How well do first-principles methods describe SmTiO3Cl (C2/m)?

Volume
- lab: 15.44 Å³/atom (diffraction)
- calculated, r2SCAN+rVV10: 15.34 Å³/atom
- calculated, DFT-PBE: 15.91 Å³/atom
- calculated, DFT (r2SCAN): 15.53 Å³/atom
- calculated, hybrid DFT (HSE06): 15.53 Å³/atom